The (11-20) surface of HfZr (space group P-6m2) (4.8 Å film) was studied in PBE, where its work function equals 3.33 eV.
Within PBE, the (112̄0) facet of BeGeAs₂ (space group R3m, #160) (5.8 Å thick) is found to have a work function of 5.28 eV.
Within LDA, a (100) film of Pt2GeSi (about 7 Å thick (on the ordered crystal's own axes)) is found to have a work function of 5.07 eV.
The (001) facet of SrPtIn₂ (space group Cmcm, #63) (12.0 Å thick) was studied in PBE, where its work function equals 3.84 eV.
Within PBEsol, the (101̄0) facet of tantalum nitride (space group P6₃/mmc, #194) (5.0 Å thick) is found to have a work function of 4.55 eV. In the lab, TaN (phase not stated) shows a work function of 4.3 eV (film, approximate, gate metal).
The (100) surface of ZrRuNiSi2 (space group I-4m2) (7.7 Å film) was studied in PBE, where its work function equals 4.49 eV.
Within r2SCAN, the (0001) surface of Nb3Te4 (space group P63/m) (7.3 Å film) is found to have a work function of 4.48 eV.
The (010) facet of TiMoPt₂Ni₂ (space group Cm, #8) (6.8 Å thick) was studied in LDA, where its work function equals 4.43 eV.
The (100) facet of VCoSi (space group Pnma, #62) (11.8 Å thick) was studied in WC, where its work function equals 4.73 eV.
A neutral Se vacancy in a sheet of HfSSe (36-atom simulation cell) was studied in PBEsol, where its work function equals 4.87 eV.
Within PBE, a sheet of HfTiSe4 (remark: doubtful) is found to have a work function of 5.26 eV.
The (100) facet of WMoSi₄ (space group C2/m, #12) (15.7 Å thick) was studied in PBE, where its work function equals 4.46 eV.
The (112̄0) facet of PtSeTe (space group P3m1, #156) (7.9 Å thick) was studied in PBEsol, where its work function equals 5.05 eV.
Within r2SCAN, the (110) surface of Au2CuSn (space group P4mm) (7.5 Å film) is found to have a work function of 4.62 eV.
Within LDA, the (110) facet of TiNiCu (space group I4mm, #107) (8.7 Å thick) is found to have a work function of 4.81 eV.
Within r²SCAN+D3(BJ), a (001) film of AgCuSn (≈13 Å thick, Sn → Au substitution at the outermost Sn sites) (remark: doubtful) is found to have a work function of 4.41 eV.
The (100) facet of nickel monoaluminide (space group C2/m, #12) (16.0 Å thick) was studied in vdW-DF-C09, where its work function equals 4.30 eV. Experiment gives NiAl (CsCl structure (B2), Pm-3m) a work function of 4.81 eV ((110) face, photoemission low-energy cutoff).
Within PBE+rVV10L, the (111) facet of yttrium hexaboride (space group Pm3̄m, #221) (11.7 Å thick) is found to have a work function of 4.34 eV. As measured, YB6 (Pm-3m) has a work function of 2.22 eV (thermionic emission).
Within PBEsol, the (110) facet of niobium arsenide (space group I4₁md, #109) (7.3 Å thick) is found to have a work function of 4.10 eV.
Within r2SCAN, a (001) film of CoAl2 (about 8 Å thick, with Ru for the outermost Al) (remark: doubtful) is found to have a work function of 4.10 eV.
Within PBEsol+D3, a (010) film of MgIn₂ (approximately 9 Å in thickness, {001}-oriented with respect to the parent tetragonal axes) is found to have a work function of 4.00 eV.
The (001) facet of Ta₂NbC₃ (space group Immm, #71) (9.5 Å thick) was studied in PBE, where its work function equals 4.01 eV.
The (100) facet of TaRuO₄ (space group Cmmm, #65) (9.6 Å thick) was studied in PBE, where its work function equals 4.55 eV.
Within r2SCAN, the (001) surface of MoSi2-type Ti2Zn (space group I4/mmm) (21.4 Å film) is found to have a work function of 3.98 eV.